[PBE] body-centered cubic Ga (Im-3m): density = 6.034 g/cm³, mean distance to the nearest neighbour = 2.921 Å, lattice constant a = 3.373 Å, shortest distance from Ga to another atom = 2.921 Å; vs measured: Ga (face-centred orthorhombic, Cmce): density = 5.91 g/cm³ (293 K)
[PBE] Ge2Sc2Te5 (Cm): density = 5.467 g/cm³, mean distance to the nearest neighbour = 2.840 Å, lattice constant a = 13.28 Å, lattice constant b = 5.954 Å, lattice constant c = 9.417 Å, β of the conventional cell = 134.6 °
[PBEsol] Heusler MnFe2Ge: density = 8.974 g/cm³, mean distance to the nearest neighbour = 2.432 Å, lattice constant a = 5.616 Å, mean distance from the Ge site to its 8 nearest neighbours = 2.432 Å
[PBEsol] RuRhCo2 (P4/mmm): density = 11.26 g/cm³, mean distance to the nearest neighbour = 2.546 Å, lattice constant a = 3.663 Å, lattice constant c = 3.537 Å, mean distance from the Co site to its 8 nearest neighbours = 2.546 Å
[PBE] Zn3GeSSe2Te (Pm): density = 4.997 g/cm³, mean distance to the nearest neighbour = 2.483 Å, lattice constant a = 6.947 Å, lattice constant b = 4.024 Å, lattice constant c = 7.041 Å, β of the conventional cell = 98.14 °
[PBEsol] hcp Ta (P63/mmc): density = 16.64 g/cm³, mean distance to the nearest neighbour = 2.864 Å, lattice constant a = 2.864 Å, lattice constant c = 5.084 Å, mean distance from the Ta site to its 12 nearest neighbours = 2.948 Å; vs measured: Ta (cubic, Im-3m): density = 16.6 g/cm³
[PBEsol] Pd5In (Pmm2): density = 11.54 g/cm³, mean distance to the nearest neighbour = 2.719 Å, lattice constant a = 2.952 Å, lattice constant b = 4.427 Å, lattice constant c = 14.25 Å, mean distance from the Pd site to its 12 nearest neighbours = 2.792 Å
[PBE] Cu2Ru2AsSb (P4mm): density = 8.841 g/cm³, mean distance to the nearest neighbour = 2.508 Å, lattice constant a = 4.098 Å, lattice constant c = 5.882 Å, mean distance from the Ru site to its 12 nearest neighbours = 2.734 Å
[PBEsol] SnSi2O6 (C2): density = 3.539 g/cm³, mean distance to the nearest neighbour = 1.659 Å, lattice constant a = 9.199 Å, lattice constant b = 4.863 Å, lattice constant c = 5.683 Å, β of the conventional cell = 90.76 °
[PBEsol] Li4MoH4 (I4/m): density = 2.511 g/cm³, mean distance to the nearest neighbour = 1.829 Å, lattice constant a = 7.490 Å, lattice constant c = 3.012 Å, mean distance from the Mo site to its 4 nearest neighbours = 1.860 Å
[PBEsol] ordered PbZr0.5Ti0.5O3 (P4mm): density = 7.991 g/cm³, mean distance to the nearest neighbour = 2.035 Å, lattice constant a = 5.629 Å, lattice constant c = 4.259 Å, shortest distance from Pb to another atom = 2.512 Å
[PBE] rock salt PbTe (Fm-3m), ε_[001] = +0.5%, uniaxial: density = 7.833 g/cm³, mean distance to the nearest neighbour = 3.280 Å, shortest distance from Pb to its first shell of neighbours = 3.280 Å, longest distance from Pb to its first shell of neighbours = 3.298 Å, mean transverse strain = -0.029 %; vs measured: unstrained PbTe (Fm-3m): density = 8.2379 g/cm³ (single crystal, 303.2 K)
[PBEsol] Ni: density = 9.383 g/cm³, mean distance to the nearest neighbour = 2.449 Å, lattice constant a = 3.463 Å, mean distance from the Ni site to its 12 nearest neighbours = 2.449 Å; vs measured: density = 8.9 g/cm³ (fibre), a = 3.51 Å (ground state)
[PBE+D3(BJ)] NaGaSeTe (P3m1): density = 4.274 g/cm³, mean distance to the nearest neighbour = 2.681 Å, lattice constant a = 3.925 Å, lattice constant c = 17.43 Å, mean distance from the Na site to its 4 nearest neighbours = 2.979 Å
[PBE] FeN (Fm-3m) (remark: not the ground state; doubtful): density = 7.029 g/cm³, mean distance to the nearest neighbour = 2.021 Å, lattice constant a = 4.042 Å, mean distance from the Fe site to its 6 nearest neighbours = 2.021 Å
[PBE+D3(BJ)] TaZrS4 (P2/m): density = 5.564 g/cm³, mean distance to the nearest neighbour = 2.483 Å, lattice constant a = 5.742 Å, lattice constant b = 3.455 Å, lattice constant c = 6.023 Å, β of the conventional cell = 90.29 °
[PBE] MgLiSn (F-43m): density = 3.750 g/cm³, mean distance to the nearest neighbour = 2.783 Å, lattice constant a = 6.428 Å, mean distance from the Li site to its 8 nearest neighbours = 2.783 Å
[PBEsol] BaAlGeH (P3m1): density = 4.784 g/cm³, mean distance to the nearest neighbour = 2.148 Å, lattice constant a = 4.328 Å, lattice constant c = 5.093 Å, mean distance from the Ba site to its 3 nearest neighbours = 2.571 Å; vs measured: a = 4.345, c = 5.216 Å (300 K, diffraction)
[PBE] Ga3Sb2P5 (R3m): density = 4.514 g/cm³, mean distance to the nearest neighbour = 2.454 Å, lattice constant a = 3.933 Å, lattice constant c = 50.06 Å, mean distance from the Sb site to its 4 nearest neighbours = 2.763 Å
[PBE] GaSb: density = 5.323 g/cm³, mean distance to the nearest neighbour = 2.687 Å, lattice constant a = 6.205 Å, mean distance from the Ga site to its 4 nearest neighbours = 2.687 Å; vs measured: density = 5.614 g/cm³ (zincblende), a = 6.095 Å (sphalerite, 298 K)
[PBEsol] PbHgSeTe (R3m): density = 6.872 g/cm³, mean distance to the nearest neighbour = 2.787 Å, lattice constant a = 4.640 Å, lattice constant c = 23.89 Å, mean distance from the Pb site to its 4 nearest neighbours = 2.987 Å
[PBE] TiAs (Fm-3m), -3% biaxial strain in the (001) plane: density = 6.153 g/cm³, mean distance to the nearest neighbour = 2.517 Å, shortest distance from As to its first shell of neighbours = 2.517 Å, longest distance from As to its first shell of neighbours = 2.616 Å, strain normal to the (001) plane = 0.804 %
[PBEsol] zinc-blende GaP (F-43m), +2% uniaxial strain along [110]: density = 4.104 g/cm³, mean distance to the nearest neighbour = 2.358 Å, shortest distance from Ga to its first shell of neighbours = 2.358 Å, longest distance from Ga to its first shell of neighbours = 2.373 Å, mean transverse strain = -0.460 %; vs measured: unstrained GaP (zincblende, F-43m): density = 4.13 g/cm³ (300 K)
[PBEsol] BeCd2MgSe4 (Pmm2): density = 4.867 g/cm³, mean distance to the nearest neighbour = 2.417 Å, lattice constant a = 4.066 Å, lattice constant b = 8.247 Å, lattice constant c = 5.841 Å, mean distance from the Mg site to its 4 nearest neighbours = 2.567 Å
[r²SCAN+D3(BJ)] AlB3P4 (C2/m): density = 2.335 g/cm³, mean distance to the nearest neighbour = 1.916 Å, lattice constant a = 29.04 Å, lattice constant b = 3.186 Å, lattice constant c = 5.709 Å, β of the conventional cell = 99.07 °
[PBEsol] MnPtAgGa (F-43m): density = 11.89 g/cm³, mean distance to the nearest neighbour = 2.687 Å, lattice constant a = 6.204 Å, mean distance from the Ga site to its 8 nearest neighbours = 2.687 Å
[PBEsol] TaTe2 (Pa-3): density = 9.313 g/cm³, mean distance to the nearest neighbour = 2.784 Å, lattice constant a = 6.776 Å, mean distance from the Ta site to its 6 nearest neighbours = 2.784 Å; vs measured: TaTe2 (C2/m): density = 9.4 g/cm³
[PBE] HfSnSi4Ge6 (C222): density = 4.795 g/cm³, mean distance to the nearest neighbour = 2.473 Å, lattice constant a = 5.640 Å, lattice constant b = 18.41 Å, lattice constant c = 5.638 Å, mean distance from the Hf site to its 4 nearest neighbours = 2.639 Å
[r2SCAN] Ba3Ti2ZrO9 (Cmmm): density = 6.105 g/cm³, mean distance to the nearest neighbour = 2.159 Å, lattice constant a = 5.741 Å, lattice constant b = 17.22 Å, lattice constant c = 4.089 Å, mean distance from the Zr site to its 6 nearest neighbours = 2.089 Å
[r2SCAN] SrPbHf2O6 (P4/mmm): density = 8.931 g/cm³, mean distance to the nearest neighbour = 2.222 Å, lattice constant a = 4.111 Å, lattice constant c = 8.226 Å, mean distance from the Hf site to its 6 nearest neighbours = 2.056 Å
[PBE] SnZn4O5 (R3m): density = 5.657 g/cm³, mean distance to the nearest neighbour = 2.032 Å, lattice constant a = 3.305 Å, lattice constant c = 42.84 Å, mean distance from the Sn site to its 4 nearest neighbours = 2.335 Å
[PBEsol] zinc blende CuO: density = 5.980 g/cm³, mean distance to the nearest neighbour = 1.929 Å, lattice constant a = 4.454 Å, mean distance from the Cu site to its 4 nearest neighbours = 1.929 Å; vs measured: CuO (C2/c): density = 6.4 g/cm³ (293 to 298 K)